Simulation summary

Within BLYP, rock-salt CaSe(001) (11.9 Å thick) is found to have an E_vac − E_CBM of 2.29 eV. Experimentally, CaSe (Fm-3m) has an electron affinity of 2.32 eV (temperature dependence of conductivity and thermionic emission). The (010) surface of AlGaPAs (Pmc21) (6.8 Å film) was studied in PET-MAD-S 1.6 (machine-learned potential), where its surface formation energy equals 0.63 J/m². Within r²SCAN, ilmenite-type MgGeO3 (R-3) is found to have a computed minimum direct energy gap of 4.775 eV. When MgGeO3 (Pbca) is measured, the optical gap is 5.68 eV (polycrystal, 295 K, diffuse reflectance). TiAu4 (C2/m) was studied in r²SCAN (remark: doubtful), where its density of states within about 0.4 eV of the Fermi energy equals 0.488 states/eV per atom. Within GGA-PBEsol, Pd substituting for Ti (PdTi) in HfTiO4 (Pmma) (12.5% Pd doping) is found to have a computed widest band gap in the vicinity of the Fermi level of 1.424 eV and a computed HOMO-LUMO energy gap ΔEHL of 1.424 eV. Measurements on HfTiO4 (orthorhombic, Pbcn) find an optical gap of 3.42 eV (film, as deposited, indirect allowed transition, XPS Hf:Ti 0.48:0.52, optical absorption). Within r²SCAN, B2 CoAl(110) (Pm-3m) (9.9 Å thick) is found to have a density of states within about 0.2 eV of the Fermi energy of 0.509 states/eV per atom. Ba2SrPbHf4O12 (I4/mmm) was studied in GGA-PBE, where its ΔHf equals -3.19 eV per atom. The (11-20) surface of SnGeTe2 (C2/m) (4.3 Å film) was studied in DFT-LDA, where its E_vac − E_CBM equals 3.93 eV. A sheet of InGaSe2 (P63mc) (3 layers) was studied in PBE+D3(BJ) (remark: doubtful), where its E_vac − E_CBM equals 4.91 eV. SnGe2(001) (C2/m) (H-passivated thin film, t = 16.2 Å) was studied in GGA-PBEsol, where its E_vac − E_CBM equals 4.25 eV. Within HSE06@PBE, perovskite BaZrS3(100) (7.1 Å thick) is found to have a computed band gap Eg of 2.81 eV. As measured, bulk BaZrS3 (Pnma) has a band gap of 1.92 eV (single crystal, 295 K, band-to-band photoluminescence). Si substituting for In in CuPt-ordered InGaSb2 (R3m) (1 in 7) was studied in PET-OMat-S (machine-learned potential), where its substitutional energy equals 0.75 eV.